{"formula": "orthorhombic Sc2ZrN3", "sg": "No. 71", "case": "-1.5% strain applied along the [010] axis", "xc": "HSE12s", "remark": "without LO-TO splitting", "highest-frequency Γ mode without LO–TO splitting [cm-1]": 568}
{"formula": "tetragonal PbHg4Se2Te3", "sg": "No. 119", "xc": "GGA-PBEsol", "V/N [Å^3/atom]": 34}
{"formula": "orthorhombic LaYIn2S6", "sg": "No. 31", "xc": "WC", "calculated bandgap [eV]": 1.5}
{"formula": "tetragonal ZnCdS2", "sg": "No. 115", "xc": "SevenNet-l3i5 (machine-learned potential)", "V/N [Å^3/atom]": 23}
{"formula": "trigonal germanium nitride", "sg": "No. 159", "case": "-2.4% strain applied along the [11-20] axis", "xc": "r²SCAN", "remark": "doubtful: two programs disagree under PBEsol", "strain energy [meV/atom]": 5.787}
{"formula": "rutile tin dioxide", "case": "under biaxial strain of +3% in the (100) plane", "xc": "r²SCAN", "strain energy [meV/atom]": 18.92, "average in-plane stress (tensile positive) [GPa]": 8.243}
{"formula": "rhombohedral Ca2Rh3Mg", "sg": "No. 166", "xc": "PET-OMat-S (machine-learned potential)", "remark": "without LO-TO splitting", "highest-frequency Γ mode without LO–TO splitting [cm-1]": 335}
{"formula": "tetragonal LiBSiO4", "sg": "No. 82", "xc": "PBEsol+D3(BJ)", "V/N [Å^3/atom]": 9, "experimental value": "volume 9.29 Å³/atom (diffraction)"}